[PBEsol] Ca4TaNbN6 (C2) (remark: without LO-TO splitting): highest Γ-point phonon frequency = 645 cm-1
[HSE06] Rb3RhH6 (Fm-3m): calculated lowest direct bandgap = 4.562 eV
[HSE06] Sn4SSe2Te (P2/m): calculated band gap Eg = 0.00 eV
[DD-RSH-CAM] RbK2InCl4 (P2/m): calculated band gap Eg = 5.88 eV
[HISS] AgRhS2 (R-3m) (remark: without LO-TO splitting): highest Γ-point phonon frequency = 424 cm-1
[r2SCAN] Heusler Co2FeSi, uniaxial strain ∥ [001]: -2.4%: average DOS within approximately ±0.2 eV of the Fermi level = 0.194 states/eV per atom, Fermi velocity averaged over the Fermi surface = 8.346 10⁵ m/s, degree of spin polarisation around EF = 46.39 %, maximum site-projected spin moment = 3.122 μB, strain energy per atom = 4.878 meV atom⁻¹, tension-positive uniaxial stress = -5.966 GPa [measured: unstrained Co2FeSi (L2_1 full Heusler, Fm-3m): ordered moment = 2.6 μB (for Fe, 300 K, XMCD at L2)]
[HISS] Ge3Ga3Sb3SeS2 (P31m), +2% uniaxial strain along [11-20], other dimensions held: calculated lowest direct bandgap = 1.049 eV
[SevenNet-l3i5 (machine-learned potential)] CsKPbF6 (P312) (remark: without LO-TO splitting): highest Γ-point phonon frequency = 445 cm-1
[r2SCAN+SOC] MoN (P6_3/mmc): average volume per atom = 10.0 A^3/atom [measured: MoN (P63mc): volume = 10.01 Å³/atom (diffraction)]
[PBEsol] RhPt2Ga2 (P-3m1): average volume per atom = 15.2 A^3/atom
[PET-OMAD-S (machine-learned potential)] Hf4InC2Se (P-6m2): Voigt–Reuss–Hill shear modulus = 94.76 GPa, Young's modulus (Voigt–Reuss–Hill average) = 232.1 GPa, single-crystal elastic constant C11 = 265.9 GPa, single-crystal elastic constant C12 = 73.01 GPa, single-crystal elastic constant C13 = 81.42 GPa, single-crystal elastic constant C33 = 260.5 GPa
[rMS-RPBEl] TaNi5 (F-43m): average volume per atom = 11.6 A^3/atom
[PBEsol] AuIrTe2 (R-3m): single-crystal elastic constant C33 = 248.4 GPa, single-crystal elastic constant C44 = 9.09 GPa, VRH Poisson's ratio = 0.377
[PBEsol0] CsK2I3 (P-3m1): lowest zone-centre optic mode frequency (negative when imaginary) = 38.16 cm-1
[PBEsol] Lu2Se3 (C2/c) (remark: doubtful): static dielectric constant ε0 = 19.2
[r2SCAN+SOC] Ru3CuAl4 (P4/mmm): average volume per atom = 13.2 A^3/atom
[PBEsol] MgZnTh2N4 (Pmm2) (remark: without LO-TO splitting): highest Γ-point phonon frequency = 576 cm-1
[r2SCAN] ScO2 (C2/m), +1.5% uniaxial strain along [100]: lowest zone-centre optic mode frequency (negative when imaginary) = 199.9 cm-1
[HSE06] RhAsSe (P2_13), (111) in-plane biaxial strain of +1.5%: calculated band gap Eg = 1.34 eV
[PBEsol] shirokshinite (KNaMg2Si4O10F2): lowest zone-centre optic mode frequency (negative when imaginary) = 59.41 cm-1
[r2SCAN+D3(BJ)] α-PtO2 (P-3m1) (remark: without LO-TO splitting): highest Γ-point phonon frequency = 575 cm-1 [measured: highest zone-centre phonon = 560 cm⁻¹ (α, Eg, highest of Raman-active modes only, Raman scattering)]
[PBEsol] CsHBrI (Pm): calculated lowest direct bandgap = 3.999 eV
[r2SCAN+D3(BJ)-ATM] BaMg2CdGa (I4mm): average DOS within approximately ±0.2 eV of the Fermi level = 0.558 states/eV per atom
[BLYP] Hf2Zr2GeSi (C2) (remark: doubtful: it includes the strain energy of another functional's geometry): Hf4GeSi–Zr4GeSi mixing energy (I422 endmembers as reference) = 0.426 meV atom⁻¹
[HSE06] SrRh2As2 (I4/mmm), +3.6% uniaxial strain along [001]: average volume per atom = 20.1 A^3/atom
[MACE-MPA-0 (machine-learned potential)] Ba2Mn4Pb3Ge (Amm2) (remark: not the ground state): average volume per atom = 26.4 A^3/atom
[PBEsol] Cs5F4I (C2/m): formation enthalpy = -2.43 eV per atom
[WC] CsRbHCl (R3m), (0001) in-plane biaxial strain of +1.6%: average volume per atom = 33.9 A^3/atom
[r2SCAN] CaMgAgY (F-43m), uniaxial strain ∥ [110]: +2.4%: average DOS within approximately ±0.2 eV of the Fermi level = 0.743 states/eV per atom, Fermi velocity averaged over the Fermi surface = 4.506 10⁵ m/s, strain energy per atom = 2.655 meV atom⁻¹, tension-positive uniaxial stress = 1.362 GPa
[r2SCAN+D3(BJ)] SnI3 (C2/m): lowest zone-centre optic mode frequency (negative when imaginary) = 17.30 cm-1
[PET-OMat-S (machine-learned potential)] ordered Hg0.75Mg0.25Se (R3m): Voigt–Reuss–Hill shear modulus = 14.90 GPa, Young's modulus (Voigt–Reuss–Hill average) = 39.97 GPa, single-crystal elastic constant C11 = 68.02 GPa, single-crystal elastic constant C12 = 32.46 GPa, single-crystal elastic constant C13 = 27.07 GPa, single-crystal elastic constant C33 = 68.66 GPa
[r2SCAN] BeZn2CdTe4 (P-42m): crystal density = 5.544 g/cm3, mean nearest-neighbor separation = 2.574 Å, cell length a = 6.136 Å, cell parameter along the c axis = 6.067 Å, mean bond length between the Te site and its 4 nearest neighbours = 2.651 Å